DFT results

According to PET-OMat-S (machine-learned potential), a NiIrGe<sub>2</sub>(1 0 0) slab in Pmn2<sub>1</sub> (5.4-Å-thick slab) has a surface energy of 1.45 J/m2. According to MACE-MPA-0 (machine-learned potential), ordered ScZnIn<sub>0.5</sub>Ga<sub>0.5</sub>O<sub>4</sub> in Cm has a volume of 12.6 Å³/atom. At the PBEsol level, the (001) surface of HfTiO4 in P2/c (10.1 Å film) shows a surface energy of 1.21 J/m2. According to LAK, a free-standing 2D crystal of InTe in R3m (2L) has a calculated band gap of 1.42 eV. Experiment gives InTe (P63/mmc) a band gap of 1.8 eV (film, 2 layers, scanning tunnelling spectroscopy). At the PBEsol level, a CoRuGeSi(1 0 0) slab in P2<sub>1</sub> (13.9-Å-thick slab) shows a mean distance to the nearest neighbour of 2.328 Å, a distance between the film's outermost nuclei of 12.88 Å and a shortest distance between two atoms of 2.264 Å. At the PBE level, a CdS(10-10) slab in P6<sub>3</sub>mc (10.9-Å-thick slab) shows a mean distance to the nearest neighbour of 2.487 Å, a distance between the film's outermost nuclei of 10.23 Å and a shortest distance between two atoms of 2.393 Å. At the PBEsol level, the Zn<sub>Ga</sub> defect in GaInO<sub>3</sub> in R3c (25% Zn-doped) shows a lattice constant a of 5.273 Å, a lattice constant c of 13.91 Å, a mean distance from the doped site to its 6 nearest neighbours of 2.089 Å and a change in volume per atom of 1.267 %. According to LDA, a free-standing 2D crystal of SnTaSe<sub>4</sub> in P2/m (1 monolayer) has a work function of 5.68 eV. At the r2SCAN level, the neutral Vac<sub>N</sub> defect (next to 6 Ti) in VTi<sub>2</sub>CN<sub>2</sub> in P3m1 (24-atom supercell, referenced to the pure elements) (remark: doubtful: it includes the strain energy of another functional's geometry) shows a formation energy of 3.05 eV. According to LDA, a free-standing 2D crystal of BN in P-6m2 (3L) has an ionization potential of 6.04 eV. According to r²SCAN+SOC, OsSr<sub>2</sub>H<sub>6</sub> in Fm-3m has a hole mass (harmonic mean over directions) of 5.538 m_e. At the r2SCAN level, the Cu<sub>Fe</sub> defect (site 3 of 3) in RuFe<sub>7</sub> in P-6m2 (site fraction 1/21) (remark: doubtful: the cells may be in different spin or electronic states, so their differences needn't come from the stated change) shows a substitution energy of -9.95 eV. At the PBEsol level, NiCoSi<sub>4</sub> in R-3m shows a density of states within about 0.4 eV of the Fermi level of 0.192 states/eV per atom. According to PBEsol, a GaIn<sub>2</sub>As<sub>2</sub>Sb(0 1 0) slab in Cm (6.4-Å-thick slab) has a surface energy of 0.54 J/m2. According to r2SCAN, SrPtSb in P-6m2 has a volume of 27.0 Å³/atom. According to SevenNet-l3i5 (machine-learned potential), ordered SiTe<sub>0.5</sub>S<sub>1.5</sub> in C2 has a transverse speed of sound in a polycrystal of 2.228 km/s and an elastic Debye temperature of 246.9 K. At the PBE0@PBE level, a monoclinic NbInO<sub>4</sub>(0 0 1) slab (5.2-Å-thick slab) shows a calculated band gap of 5.16 eV. At the r2SCAN level, the (11-20) surface of InGa2AlSb4 in R3m (8.8 Å film) shows a surface energy of 0.51 J/m2. At the rSCAN level, a free-standing 2D crystal of ordered In<sub>0.5</sub>Ga<sub>0.5</sub>Se<sub>0.5</sub>Te<sub>0.5</sub> (remark: doubtful) shows an electron affinity of 3.81 eV. According to PET-OMAD-S (machine-learned potential), ordered In<sub>0.5</sub>Al<sub>0.5</sub>Sb in C2 has a volume of 31.7 Å³/atom. At the PET-OMat-S (machine-learned potential) level, TiVSi4 in P2/c shows a lowest optical phonon at the zone centre (negative if imaginary) of 132.5 cm⁻¹. According to AM05, the Zn<sub>Pt</sub> defect in C15 Pt<sub>2</sub>Ca in Fd-3m (site fraction 1/16) has a density of states within about 0.4 eV of the Fermi level of 0.550 states/eV per atom. According to PBEsol, an In<sub>3</sub>P<sub>2</sub>As(11-20) slab in P3m1 (8.4-Å-thick slab) has an electron affinity of 4.00 eV. At the PBEsol level, the Mn<sub>Ti</sub> defect (next to 4 Mo and 6 Si) in Ti<sub>2</sub>MoNbSi<sub>4</sub> in Pmm2 (site fraction 1/8) shows a density of states within about 0.4 eV of the Fermi level of 0.564 states/eV per atom, a spin polarisation near the Fermi level of -0.26 %, a net spin moment of the cell of 1.791 μB and a largest spin moment on one atom of 1.830 μB.